Computed values

Q: What does DFT (LDA) give for La1 O4 Ta1 (space group P2/c, No. 13)?
A: The computed minimum direct band gap is 4.024 eV.

Q: What does GFN1-xTB (tight binding) give for 4H-SiC?
A: The ΔE relative to R3m is 10.57 meV atom⁻¹.

Q: What does DFT (PBEsol) give for Ni1 Pt1 Si2 (space group Pmc2$_1$, No. 26) (uniaxial [010] strain of -1.2%)?
A: The N(E) within ~0.2 eV of E$_F$ is 0.227 states/eV per atom, the E$_{strained}$ − E$_{unstrained}$ is 1.078 meV atom⁻¹ and the σ (uniaxial, tension positive) is -2.274 GPa.

Task: estimate the DFT (PBEsol) result for Ta3WMo4N4 (space group P4mm).
Answer: volume per atom 12.1 Å³/atom

Q: What does GLLB-SC give for Cd1 Te2 Zn1 (space group P3m1, No. 156) (uniaxial [1-100] strain of +0.8%)?
A: The conduction-band effective mass is 0.10 m_0.

Q: What does PW91 give for N2 Nb1 Ta1 (space group Cm, No. 8) (remark: doubtful: it includes the strain energy of another functional's geometry)?
A: The formation energy from the elements is -1.17 eV atom⁻¹.

Task: estimate the PBE+D3(BJ) result for Hf3ZrS3Se5 (space group P3m1).
Answer: formation energy from the elements -1.48 eV atom⁻¹

Task: estimate the RPBE result for Cd3 S5 Se1 Zn3 (space group Pmm2, No. 25).
Answer: volume per atom 20.0 Å³/atom

Q: What does DFT (PBEsol) give for a nanosheet of Se1 Te1 W1 (uniaxial ε = -0.5% along the shortest lattice translation)?
A: The ionization potential (IP) is 4.85 eV.

Q: What does MACE-MPA-0 (machine-learned potential) give for Al1 Eu1 Pt1 Zn2 (space group Imm2, No. 44) (remark: without LO-TO splitting)?
A: The highest phonon wavenumber at q = 0 (without LO–TO splitting) is 248 cm-1.

Task: estimate the DFT (PBEsol) result for Ba2LaAg3O6 (space group P4/mmm).
Answer: computed E$_{gap}$ 0.00 eV

Q: What does HSEsol give for Al1 B1 P2 (space group P-6m2, No. 187)?
A: The computed minimum direct band gap is 0.600 eV.

Task: estimate the PBEsol0 result for h-ScN (space group P6$_3$/mmc, No. 194) (uniaxial [0001] strain of -3%).
Answer: computed minimum direct band gap 2.897 eV
Experiment gives unstrained ScN (rock-salt, Fm-3m) a smallest direct gap of 2.1 eV.

Q: What does RPBE give for Bi1 Cu1 S2 (space group Pnma, No. 62) (under biaxial strain of +1.2% in the (001) plane)?
A: The volume per atom is 24.3 Å³/atom.
Measurements on unstrained Bi1 Cu1 S2 (Pnma) find a volume of 21.85 Å³/atom (diffraction).

Task: estimate the rev-vdW-DF2 result for Mo1 O6 W1 (space group P2$_1$/m, No. 11) (-2.4% axial strain along [010] at fixed cross-section).
Answer: computed minimum direct band gap 2.167 eV

Task: estimate the DFT (PBEsol) result for TlLuS2 (space group R-3m) (+2% uniaxial strain along [0001]).
Answer: E$_{strained}$ − E$_{unstrained}$ 2.251 meV atom⁻¹ and σ (uniaxial, tension positive) 1.613 GPa

Task: estimate the MACE-MPA-0 (machine-learned potential) result for La2 Mg1 Pb1 (space group P6$_3$/mmc, No. 194) (remark: without LO-TO splitting).
Answer: highest phonon wavenumber at q = 0 (without LO–TO splitting) 206 cm-1

Task: estimate the HSE06@PBE result for Al2 La1 O6 Y1 (space group I-42m, No. 121).
Answer: computed minimum direct band gap 5.465 eV

Q: What does DFT (PBEsol) give for Al1 Ga1 In4 Sb6 (space group P3m1, No. 156)?
A: The lowest optical phonon frequency at Γ (imaginary shown as negative) is 23.06 cm-1.

Q: What does DFT (r2SCAN) give for CdCePd (space group P-62m)?
A: The N(E) within ~0.2 eV of E$_F$ is 1.318 states/eV per atom, the DOS spin polarization near E$_F$ is 46.52 % and the max. atomic spin moment m$_s$ is 0.849 μB.

Task: estimate the PET-OMat-S+D3(BJ) (machine-learned potential) result for I3 P1 (space group R-3, No. 148).
Answer: volume per atom 36.9 Å³/atom

Q: What does GW (G₀W₀@LDA) give for B2 KI (under biaxial strain of +2.4% in the (110) plane)?
A: The computed E$_{gap}$ is 5.12 eV.
In experiments on unstrained KI (rocksalt, Fm-3m), the band gap is 6.3 eV (80 K, direct, Γ15(3/2)-Γ1 interband threshold, optical absorption).

Q: What does MACE-MPA-0 (machine-learned potential) give for HfMoN2 (space group P-6m2) (at 9 GPa)?
A: The lowest optical phonon frequency at Γ (imaginary shown as negative) is 147.7 cm-1.

Q: What does rVV10 give for Bi8 Se3 Te1 (space group P3m1, No. 156)?
A: The N(E) within ~0.4 eV of E$_F$ is 0.532 states/eV per atom.